Simulation summary

InGaSe2, cadmium-on-indium substitution in a sheet, doped with 11.1% cadmium; PBEsol (remark: doubtful); net spin moment of the cell: 0.500 μB; largest spin moment on one atom: 0.053 μB
In3PAsSb [Imm2], (100) surface, 8.7 Å film; r2SCAN; ionization energy: 4.90 eV
RuB2 [Pmmn], Co substituting for Ru, 1 in 16; PBEsol; density of states within about 0.4 eV of the Fermi level: 0.268 states/eV per atom
ZrO2, slab model of the (100) surface, thickness ~10 Å, S replacing the outermost O atoms; PBE; electron affinity: 5.17 eV
Zr2Si [I4/mcm], Ta substituting for Zr, 25% Ta; PBEsol; density of states within about 0.4 eV of the Fermi level: 0.459 states/eV per atom
GaS [P-6m2], isolated sheet, 3-layer; LDA; ionization energy: 5.74 eV; vs experiment: GaS (P63/mmc): ionisation energy = 6.5 eV
AlGaO3 [R-3]; GW (G₀W₀@PBE); calculated band gap: 5.76 eV; vs experiment: AlGaO3 (alloy, R-3c): band gap = 6.45 eV (film, XPS energy-loss onset)
CdGeI6 [P312], isolated sheet, 4-layer; PBE+D3(BJ); cleavage energy: 0.22 J/m2
rutile RuO2, neutral fluorine interstitial, 24-site supercell; PBEsol; density of states within about 0.4 eV of the Fermi level: 0.630 states/eV per atom
Al3AsSb2 [Cm], neutral Al vacancy (next to 1 As and 3 Sb), 30-atom cell; PBEsol (remark: doubtful); net spin moment of the cell: 0.490 μB; largest spin moment on one atom: 0.070 μB
Pb2TeS [R-3m], chlorine-on-sulfur substitution, 1 out of 7; PBEsol; lattice constant a: 4.388 Å; lattice constant c: 21.31 Å; mean distance from the doped site to its 6 nearest neighbours: 3.150 Å; change in volume per atom: 1.097 %
CoCuTe4 [P21/c]; MACE-MPA-0 (machine-learned potential); volume: 22.5 Å³/atom
GeSi2N4 [P21/m], (010) slab, film 5.9 angstroms in thickness; WC; ionization energy: 6.06 eV
L10 NiFe, (110) slab, film 10.7 angstroms in thickness; PBE; surface energy: 2.39 J/m2
TaNb2C3 [P-3m1]; PBE; formation energy: -0.65 eV/atom
C54 TiGe2; optB88-vdW (remark: doubtful: it includes the strain energy of another functional's geometry); formation energy: -0.33 eV/atom
Gd4Lu3ScO12 [P-1]; SevenNet-l3i5 (machine-learned potential); formation energy: -3.53 eV/atom
Al2Cu [Immm], (001) surface, 12.4 Å film; RPBE; density of states within about 0.2 eV of the Fermi level: 0.305 states/eV per atom
SiGe7 [P-43m]; r2SCAN; highest zone-centre vibration of the computed cell: 389.9 cm⁻¹; energy of mixing from Si and Ge in the Fd-3m structure: 6.875 meV/atom
SnSi11 [Pmm2]; HSE06@PBE; calculated band gap: 0.75 eV
MgBe3O4 [Cm], neutral Be vacancy (site 3 of 3), 32-atom cell, from the pure elements; PBE; formation energy: 7.56 eV
L12 TaIr3 [Pm-3m], neutral Ta vacancy, 32-atom cell, Ir-rich; PET-OMat-S (machine-learned potential); formation energy: 2.11 eV
zincblende GaN, (110) slab, film 6.4 angstroms in thickness; HSE06@PBE; ionization energy: 6.67 eV; vs experiment: GaN (P63mc): ionisation energy = 7.5 eV (p-type; sum of electron affinity and band gap)
Ti2GeSi3 [C2], (100) slab, film 4.2 angstroms in thickness; PBEsol; surface energy: 1.74 J/m2
BaZnPF [P4/nmm], (100) slab, film 8.3 angstroms in thickness; r2SCAN; ionization energy: 3.93 eV
K5Cl3Br2 [C2/m]; PBE; formation energy: -1.94 eV/atom
wurtzite BAs [P63mc]; PBEsol (remark: doubtful); mean electronic relative permittivity: 9.723; long-wavelength refractive index (mean over directions): 3.118; vs experiment: BAs (F-43m): refractive index = 3.04 (at 908 nm, Fabry-Perot interference)
BaMn2P2 [I4/mmm], (101) slab, film 10.9 angstroms in thickness; PET-OMat-S (machine-learned potential); surface energy: 1.07 J/m2
MgZn2O3 [P3m1], In substituting for Zn (site 4 of 4), 1 in 12; PBEsol (remark: doubtful); substitution energy: 0.94 eV
fluorite-type NiSi2; r2SCAN (remark: doubtful); density of states within about 0.4 eV of the Fermi level: 0.286 states/eV per atom
SnGe2Si5 [Amm2]; PET-OMat-S (machine-learned potential); volume: 22.9 Å³/atom
4H-Ge [P63/mmc], (0001) slab, H-terminated 13.4 Å slab; LAK; ionization energy: 4.54 eV